Experimentally, PtGe (Pnma) has a formation enthalpy of -91 kJ/mol (by direct synthesis calorimetry). r²SCAN+SOC predicts that orthorhombic platinum monogermanide (remark: doubtful: it includes the strain energy of another functional's geometry) has a formation energy of -0.43 eV/atom.
DFT (PBEsol) predicts that TbYAl8 [Imm2] has a formation energy of -0.36 eV/atom.
rev-vdW-DF2 gives Br3 I3 K1 Li3 Tl2 [Cm] (remark: doubtful: it includes the strain energy of another functional's geometry) a formation energy of -1.42 eV/atom.
DFT (PBE) gives Ge2 N4 Si1 [P2_1/m] a formation energy of -0.38 eV/atom.